First-principles data

SnSi6CGe6 (R3m, No. 160) by PBEsol → ΔHf 0.25 eV per atom
NaClF (I4/mmm, No. 139) by SCAN → theoretical direct gap Eg,dir 2.640 eV
Ba2La2O5 (P2_1/c, No. 14), ε_biax = -0.75% in the (001) plane by evGW0@r2SCAN → theoretical direct gap Eg,dir 5.883 eV
BaFe2Si (P6_3/mmc, No. 194) by r2SCAN (remark: doubtful) → volume 21.6 Å3/atom
Ta4Co5P5 (I-4, No. 82), at 4 gigapascals by HSE06 (remark: doubtful) → harmonic average of the effective mass of holes over crystal directions 1.483 m0
Pb3Be2S5 (I4/mmm, No. 139) by PBEsol → volume 21.6 Å3/atom
CoIr4Zn (P4/mmm, No. 123) by PBEsol → elastic stiffness coefficient c11 561.9 GPa, elastic stiffness coefficient c12 148.7 GPa, elastic stiffness coefficient c13 197.4 GPa, elastic stiffness coefficient c33 383.9 GPa, elastic stiffness coefficient c44 144.1 GPa, polycrystalline Poisson's ratio ν (Hill average) 0.279
chromium(II) oxide (P4_2/mmc, No. 131), under biaxial strain of -2.4% in the (001) plane, other dimensions fixed by SCAN0 (remark: doubtful) → theoretical band gap 4.30 eV
C10H6O2 (P-1) by HSE06+D3 → theoretical direct gap Eg,dir 3.833 eV
BaAu (Pnma), -0.75% uniaxial strain along [010] by PET-MAD-S 1.6 (machine-learned potential) → strain energy 0.172 meV atom⁻¹, σ (uniaxial, tension positive) -0.217 GPa
LaPt2Ge2 (I4/mmm, No. 139) by AM05 (remark: doubtful: it includes the strain energy of another functional's geometry) → ΔHf -0.88 eV per atom
Ti3Si5C8 (P3m1, No. 156), ε_biax = +2% in the (11-20) plane by PBEsol → strain energy 10.91 meV atom⁻¹, average in-plane stress (σxx + σyy)/2 (tensile > 0) 8.013 GPa
CrPt2Cd (P4/mmm, No. 123) by PBEsol → density of states within about 0.4 eV of the Fermi energy 0.702 states/eV per atom, GH 80.68 GPa, VRH-averaged elastic modulus E 211.8 GPa, maximum zone-centre vibrational frequency of the computational cell 271.7 cm-1, maximum spin magnetic moment on a single atom 2.060 μB, polycrystalline Poisson's ratio ν (Hill average) 0.313
LaGaO3 (Imma) by SevenNet-0+D3(BJ) (machine-learned potential) → ΔHf -2.82 eV per atom
Ti2CuAl2 (I4mm) by r2SCAN → theoretical band gap 0.00 eV
VSn2 (P6_422, No. 181) by r2SCAN (remark: doubtful) → volume 19.7 Å3/atom; vs measured: VSn2 (Fddd): volume = 20.24 Å³/atom (diffraction)
BeZn2Te2Se (Cm, No. 8) by HSE06 → theoretical direct gap Eg,dir 2.357 eV
Lu2NBi (P4/nmm, No. 129) by PBEsol (remark: without LO-TO splitting) → top zone-centre optical mode 522 cm-1
ordered Ge1.5Si1.5C2 (Imm2, No. 44) by PBEsol → volume 12.8 Å3/atom
Pb2HfO4 (I4/mmm, No. 139) by PBEsol → ΔHf -2.13 eV per atom
MgCdZn4S6 (P3m1, No. 156) by HSE06 → theoretical band gap 2.85 eV
Hg7Cu (Cmmm) by PET-MAD-S 1.6 (machine-learned potential) → volume 23.3 Å3/atom
Pb2BeSTe2 (I4/mmm, No. 139), at 4.5 gigapascals by r2SCAN → unit cell dimension a 4.419 angstrom, lattice parameter c 16.73 angstrom, calculated density 7.224 g/cm³, ⟨dNN⟩ 2.467 angstrom, average nearest-neighbor distance at the 6-coordinate Be site 2.859 angstrom
In2BPAs2 (Pm, No. 6) by LDA (remark: doubtful: it includes the strain energy of another functional's geometry) → ΔHf 0.08 eV per atom